DFT results

Crystal; Space group; Case; Theory; Remark; Result; measured
AlCuNiPt; Pmmm, no. 47; -; r2SCAN; -; density of states within about 0.2 eV of the Fermi energy 0.271 states/eV per atom; -
As4In2MgSn; I-42m, no. 121; P = 0.5 GPa; r2SCAN; -; calculated band gap 0.64 eV; -
IrNbZn; P-62m, no. 189; -; PET-OMat-S (machine-learned potential); -; lowest zone-center optical phonon frequency (negative if imaginary) 60.60 1/cm; -
AgAuCa2P2; C2/m, no. 12; -; HISS; -; atomic volume 20.9 Å^3/atom; -
C3Hf4N; Pm-3m, no. 221; -; r2SCAN; -; formation energy -1.39 eV per atom; -
monoclinic O3Y2; C2/m, no. 12; +2.25% strain along the [100] axis, no transverse cell relaxation; SevenNet-0+D3(BJ) (machine-learned potential); without LO-TO splitting; ω_max(Γ) 582 1/cm; unstrained O3Y2 (Ia-3): highest zone-centre phonon = 592 cm⁻¹ (powder, Raman)
BaCuSnZn; R3m, no. 160; -; PBEsol+D3(BJ); -; "density of states within about 0.2 eV of the Fermi energy 0.584 states/eV per atom; avg. Fermi velocity vF 4.602 10⁵ m/s"; -
AuPd4Sn; C2, no. 5; -; MS-B86bl; -; density of states within about 0.4 eV of the Fermi energy 0.544 states/eV per atom; -
Ag2HgSe3SiTe; Cm, no. 8; under biaxial strain of +1.5% in the (001) plane, other dimensions fixed; r2SCAN; -; "total energy per atom referenced to zero strain 3.555 meV/atom; half-trace of the in-plane stress tensor (compression negative) 1.360 GPa"; -
GaHf2In; P4/mmm, no. 123; -; HSE06; -; atomic volume 19.9 Å^3/atom; -
Al2Ga2S2SeTe3; P1, no. 1; -; MS2; -; calculated band gap 2.28 eV; -
AgLiNaSb; P63mc, no. 186; -; PBEsol; doubtful: the cell and its end members may not have kept one structure; alloy formation enthalpy from the P63/mmc parent compounds Na2LiSb and Ag2LiSb -2.413 meV/atom; -
Pb4Se5Sr; Immm, no. 71; -; PBEsol; -; K0 52 GPa; -
NW3; P6322, no. 182; -; PBEsol; -; lowest zone-center optical phonon frequency (negative if imaginary) 105.6 1/cm; -
FePTe; P21/c, no. 14; cell parameters taken from FeAsTe; PBE0; -; calculated Eg^dir 2.691 eV; -
PdV4Zn; P4/mmm, no. 123; -; PET-OMat-S (machine-learned potential); -; atomic volume 13.9 Å^3/atom; -
PbS2; Pnnm, no. 58; cell parameters taken from PbSe2; HSE06; -; "average nearest-neighbor distance 2.437 Å; average distance from the S site to the atoms in its nearest-neighbour shell 2.090 Å"; -
AgSn2; Fm-3m; +1.6% biaxial strain in the (111) plane, other dimensions held; r2SCAN+SOC; -; "total energy per atom referenced to zero strain 4.786 meV/atom; half-trace of the in-plane stress tensor (compression negative) 1.833 GPa"; -
SSn; P3m1, no. 156; -; B3LYP; -; calculated Eg^dir 2.359 eV; SSn (α, orthorhombic): smallest direct gap = 1.3 eV
BrINbO; P1, no. 1; -; rVV10; doubtful; conduction-band effective mass 0.98 m_0; -
GeIn2N4Zn; I-4, no. 82; -; B1WC; -; calculated band gap 1.43 eV; -
Be2Cd3S4Te; R3m, no. 160; -; r2SCAN; -; direction-averaged hole mass mh (harmonic mean) 0.398 m_0; -
BCa3O3P; P63/mmc, no. 194; -; MACE-MPA-0+D3(BJ) (machine-learned potential); -; "elastic tensor component C44 29.33 GPa; ν (Hill average) 0.226; longitudinal acoustic velocity (polycrystalline average) 6.646 km/s; S-wave velocity of the polycrystalline material 3.953 km/s; elastic Debye temperature θD 519.5 K"; -
Cr3Si-type Nb3Sb; -; -; r2SCAN; -; "lattice parameter a 5.278 Å; crystal density 9.046 g/cm^3; average nearest-neighbor distance 2.717 Å; distance from niobium to the closest atom in its first coordination shell 2.639 Å; d_max from Nb to its first coordination shell 3.232 Å"; a = 5.26 Å (A15), density = 9.126 g/cm³ (β-W)
Ta3Ti; P4/mmm, no. 123; -; PBEsol; -; "density of states within about 0.2 eV of the Fermi energy 1.614 states/eV per atom; avg. Fermi velocity vF 4.063 10⁵ m/s"; -
Ba2Cu; P-3m1, no. 164; -; HISS+SOC; without LO-TO splitting; ω_max(Γ) 103 1/cm; -
Al4Ga2GeLa4Sn; Imm2, no. 44; -; PBEsol; doubtful: the cell and its end members may not have kept one structure; alloy formation enthalpy from the P-6m2 parent compounds La2GaAl2Ge and La2GaAl2Sn -1.071 meV/atom; -
Al2GeIr2; P-3m1, no. 164; -; BEEF-vdW; -; formation energy -0.54 eV per atom; -
CdMgSSe2Zn; Cc, no. 9; under uniaxial strain of -0.75% in the [010] direction; r2SCAN; -; ε(0) 8.4; -
GePbSi; P-1, no. 2; -; r2SCAN; -; calculated band gap 0.00 eV; -
Cl6RbSrTl; P312, no. 149; -; HISS; -; calculated band gap 4.32 eV; -
AlB2Ga2P5; Imm2, no. 44; -; SevenNet-0 (machine-learned potential); -; K0 88 GPa; -